Computed values

According to mBEEF, intermetallic Ni₂CuIn (Pmmn, No. 59) has a mean atomic volume of 13 Å^3/atom.
According to PET-OMat-S (machine-learned potential), intermetallic AgAl₅ (P3̄m1, No. 164) has a mean atomic volume of 17 Å^3/atom.
According to HSE06 hybrid DFT, ordered Sn₀.₂₅Ge₀.₇₅Se₀.₇₅Te₀.₂₅ (Amm2, No. 38) (-1% biaxial strain in the (100) plane) has a mean atomic volume of 25 Å^3/atom.
According to r2SCAN meta-GGA, the beryllium mercury zinc selenide BeHg₂Zn₂Se₅ (R3m, No. 160) has a mean atomic volume of 24 Å^3/atom.
According to non-SCC DFTB (tight binding), SiO₂ (C2/m, No. 12) has a mean atomic volume of 8 Å^3/atom. In the lab, SiO2 (P3221) shows a volume of 12.58 Å³/atom (298 K, diffraction).
At the SevenNet-l3i5+D3(BJ) (machine-learned potential) level, the barium magnesium copper arsenide Ba₃Mg₂Cu₂As₄ (P3̄m1, No. 164) shows a mean atomic volume of 25 Å^3/atom.
At the DFT (PBEsol) level, the indium sulfide InS (Pnnm, No. 58) (+1.5% uniaxial strain along [001]) (remark: doubtful: it relaxed to a cell whose proportions differ from the given one's by over 8%) shows a mean atomic volume of 23 Å^3/atom. In experiments on unstrained InS (Pnnm), the volume is 23.29 Å³/atom (diffraction).
According to HSE06 hybrid DFT, intermetallic Mn₂Fe₃Ga₄ (P3̄m1, No. 164) (at 12 GPa) has a mean atomic volume of 13 Å^3/atom.